Computed values

| formula | space group | system | functional | result | measured |
|---|---|---|---|---|---|
| monoclinic Ag₂SiO₃ | P2₁/c | - | DFT (r2SCAN) | phonon thermal conductivity κph in the direction where it is highest, from the Boltzmann equation with r2SCAN at room temperature 1.92 W/(m K) | - |
| tetragonal LiZrSe₂ | I4₁/amd | wavelength: 555, thickness: 200 | DFT-PBEsol | reflectivity difference ΔR between polarisations at λ = 555 nm 0 points | - |
| tetragonal Co₈As | I4/mmm | - | DFT (r2SCAN) | V/N 11.1 Å³/atom | - |
| Cs4SrO3 | Pbca | - | DFT (r2SCAN) | density 4.40 g/cm³; decomposition energy ΔEd (compound minus competing phases) 109 meV per atom; cohesive energy (E_coh) 3.10 eV/atom | - |
| monoclinic MgZnAs₂ | P2₁/c | - | r2SCAN+rVV10 | formation energy -0.37 eV/atom | - |
| triclinic VW₂Se₂S₂ | P1̄ | - | hybrid DFT (HSE06) | theoretical bandgap 1.05 eV | - |
| AlB2-type ScB₂ | - | - | DFT (r2SCAN) | V/N 10.1 Å³/atom | volume = 10.08 Å³/atom (diffraction) |
| rhombohedral Ba₈Y₆OF₃₂ | R3 | temperature: 300 | Boltzmann equation in PET-MAD, on a structure that the potential relaxed and DFT didn't | average phonon thermal conductivity at room temperature from Boltzmann transport with an ML potential 1.23 W/(m K); lattice thermal conductivity along the most conductive direction at room temperature from the Boltzmann transport equation with a machine-learned potential 1.32 W/(m K); lattice thermal conductivity along the least conductive direction at room temperature (BTE, machine-learned potential) 1.18 W/(m K); ratio of maximum to minimum directional lattice thermal conductivity at room temperature from the Boltzmann transport equation with a machine learning interatomic potential 1.12; κL,avg (300 K, isotopically pure, BTE, MLIP) 1.23 W/(m K); average phonon broadening relative to mode frequency at room temperature from the BTE with a machine-learning force field 4.46 % | - |
| rhombohedral Re₃B | R3̄c | (101̄4) surface plane | DFT (r2SCAN) | WF 4.66 eV | - |
| fluorite-type PtSn₂ | Fm3̄m | (211) surface plane | DFT (r2SCAN) | WF 4.45 eV | - |
| hexagonal TiAuAl | P6₃/mmc | - | DFT (r2SCAN) | max. atomic moment 0.81 Bohr magnetons; net magnetization 0.00 T; absolute spin polarisation at the Fermi level 0.00 %; E(lowest non-FM order) − E(FM) -13 meV per magnetic atom | - |
| Pd2PtP4S2 | P21/c | - | r2SCAN+rVV10 | rigidity modulus 36 GPa; Young's modulus E 95 GPa | - |